Computed values

Q: What does PET-MAD-S 1.6 (machine-learned potential) give for trigonal Ca2NF (P-3m1)?
A: The Hill shear modulus is 29.43 GPa, the E_VRH is 77.70 GPa, the c11 is 146.9 GPa, the c12 is 48.50 GPa, the c13 is 19.10 GPa and the c33 is 180.5 GPa.

Task: estimate the PBE result for hexagonal ordered Ge0.5Si0.5O2 (P-6m2) (under 8 GPa pressure) (remark: doubtful).
Answer: hole effective mass (harmonic mean over directions) 1.858 m_e

Task: estimate the MACE-MPA-0 (machine-learned potential) result for 2H-AgInO2 (P63/mmc).
Answer: lowest q = 0 optical phonon frequency ν_opt (minus sign if imaginary) 32.86 cm⁻¹

Task: estimate the SevenNet-0 (machine-learned potential) result for orthorhombic Bi4Sr3 (Fdd2).
Answer: Hill shear modulus 6.82 GPa, E_VRH 18.67 GPa, Poisson's ratio (Voigt–Reuss–Hill average) 0.369, longitudinal wave speed cL in a polycrystal 2.159 km s⁻¹, polycrystalline transverse sound velocity 0.984 km s⁻¹ and θD from the mean sound velocity 99.11 K

Q: What does PET-OMAD-S (machine-learned potential) give for trigonal SnGeSi (P3m1) (uniaxial strain ∥ [11-20]: -3%, transverse dimensions constant)?
A: The strain energy per atom is 7.867 meV/atom and the stress along the uniaxial loading direction (positive for tension) is -3.368 GPa.

Task: estimate the PBE result for W3MoO12 (P4) (-0.75% biaxial strain in the (001) plane).
Answer: volume per atom 14.1 A^3/atom

Task: estimate the PBEsol result for trigonal MoW3S4Se4 (P3m1) ((0001) biaxial strain, ε = -3%) (remark: doubtful).
Answer: hole effective mass (harmonic mean over directions) 0.768 m_e

Q: What does LDA give for Os2B3C (Pmn21) (at 4 GPa)?
A: The density of states within about 0.4 eV of the Fermi energy is 0.369 states/eV per atom.

Q: What does PBEsol give for CdMnZnS3 (Imm2) (+0.75% biaxial strain in the (001) plane)?
A: The first-shell Zn bond distance (max.) is 2.344 Å and the (001) out-of-plane strain is -1.006 %.

Task: estimate the r2SCAN result for tetragonal Cu4CsSe3 (P4/mmm) (lattice parameters set to CsAu4Se3 values).
Answer: theoretical Eg 0.00 eV

Q: What does PBEsol+D3 give for orthorhombic BrF3 (Cmc21) (+2% axial strain in the [001] direction)?
A: The effective mass of electrons is 1.64 m_e.

Q: What does PET-OMat-S (machine-learned potential) give for hexagonal MoN2 (P63/mmc) (remark: without LO-TO splitting)?
A: The highest-frequency Γ mode without LO–TO splitting is 1063 cm⁻¹.

Q: What does PBE give for LaLuTa2O8 (P2) (on the lattice of YLuTa2O8)?
A: The average nearest-neighbor distance is 1.983 Å and the La-site bond length averaged over the 8 nearest neighbours is 2.443 Å.

Q: What does PBEsol give for cubic Ta2LiRbO6 (Fm-3m) (under 5 GPa pressure)?
A: The unit cell dimension a is 7.903 Å, the volumetric mass density is 7.404 g/cm3, the average nearest-neighbor distance is 2.139 Å, the distance from lithium to the closest atom in its first coordination shell is 2.794 Å, the first-shell Li bond distance (max.) is 2.794 Å and the relative volume change is -2.287 %.

Q: What does PBEsol give for orthorhombic ScLiSTe (Pmm2) ((001) biaxial strain, ε = -2%)?
A: The first-shell S bond distance (max.) is 2.444 Å and the (001) out-of-plane strain is 1.876 %.

Q: What does PET-OMat-S (machine-learned potential) give for Pt2HgSe3 (P-3m1)?
A: The volume per atom is 22.2 A^3/atom.
In experiments on Pt2HgSe3 (C2/m), the volume is 23.82 Å³/atom (diffraction).

Q: What does LDA give for orthorhombic WTeO6 (Pmmn) (remark: doubtful)?
A: The density of states within about 0.4 eV of the Fermi energy is 0.190 states/eV per atom.

Q: What does PBEsol give for rhombohedral ordered SnSe0.2Te0.8 (R-3m) (under biaxial strain of +1% in the (0001) plane, other dimensions fixed)?
A: The strain energy per atom is 1.976 meV/atom and the average in-plane stress (tensile positive) is 1.048 GPa.

Q: What does PBE+rVV10L give for h-BN (P63/mmc) (-1.6% axial strain in the [1-100] direction) (remark: doubtful: the cell may not be fully relaxed)?
A: The theoretical minimum vertical band gap is 3.603 eV.
As measured, BN (hexagonal (layered), P63/mmc) has a smallest direct gap of 6.42 eV (film, 300 K, photocurrent excitation spectroscopy).

Q: What does LDA give for Li3Ag (Fm-3m)?
A: The bulk modulus B0 is 33 GPa.

Q: What does PET-OMat-S (machine-learned potential) give for tetragonal GaMnGe (P4/nmm) ((100) biaxial strain, ε = -0.5%)?
A: The strain energy per atom is 0.357 meV/atom and the average in-plane stress (tensile positive) is -0.763 GPa.

Task: estimate the LDA result for cubic CdY2Se4 (Fd-3m).
Answer: hole effective mass (harmonic mean over directions) 0.289 m_e

Task: estimate the PBEsol result for TiAl3-type Ga3Ta (under biaxial strain of +2% in the (001) plane, other dimensions fixed).
Answer: average nearest-neighbor distance 2.735 Å, distance from gallium to the closest atom in its first coordination shell 2.735 Å and first-shell Ga bond distance (max.) 2.902 Å

Task: estimate the MACE-MPA-0 (machine-learned potential) result for Heusler MgNi2In (Fm-3m) (+1.5% biaxial strain in the (001) plane).
Answer: strain energy per atom 1.908 meV/atom and average in-plane stress (tensile positive) 1.414 GPa